Calculated properties

Task: estimate the r2SCAN result for a (100)-oriented surface of Ca1 Li2 Se4 Si1 (#121).
Answer: E_vac − E_VBM 6.33 eV

Task: estimate the G₀W₀@HSE06 result for Al1 Sb1 Te1 Zn1 (#160).
Answer: Eg^dir − Eg (HSE06+G0W0) 0.00 eV

Task: estimate the r2SCAN result for a (210)-oriented surface of β-MnB.
Answer: surface formation energy 2.48 J m-2

Task: estimate the r2SCAN result for Al1 C1 N1 Si1 (#26).
Answer: K0 212 GPa

Task: estimate the HSE06 result for Rb2ZnH4 (Pnma).
Answer: calculated Eg (direct) 5.23 eV

Q: What does the study of doping limits (r2SCAN, against HSE06's band edges) give for SrZn2P2 (P-3m1)?
A: The p-type doping limit relative to the valence band maximum is -0.65 eV and the upper limit of the Fermi level under n-type doping, measured down from the CBM is -0.01 eV.

Q: What does r2SCAN give for Ti4SiC3 MAX phase?
A: The shear modulus of elasticity is 161 GPa and the Young's modulus is 384 GPa.

In the lab, BPO4 (I-4) shows a bulk modulus of 56 GPa (powder, high-pressure X-ray diffraction).
Q: What does r2SCAN give for cristobalite-type BPO4 (#82)?
A: The K0 is 64 GPa.

Task: estimate the r2SCAN result for NaSrBr3 (R-3).
Answer: K0 19 GPa

Task: estimate the PBEsol result for a (110)-oriented surface of CsCl-type TbZn.
Answer: work function 3.50 eV

Q: What does r2SCAN give for Ir2 La1 O6 (#162)?
A: The mass per unit volume is 8.38 g/cc, the energy relative to competing phases is 56 meV per atom and the cohesive energy of the solid is 5.57 eV/atom.

Q: What does PBEsol give for Y2MgO (R-3m)?
A: The calculated energy band gap is 0.00 eV.